DFT results

With PBE+D3(BJ), we obtain for InS (indium monosulfide) (P63/mmc) a volume per atom of 26 Å^3/atom. In the lab, InS (Pnnm) shows a volume of 23.29 Å³/atom (diffraction).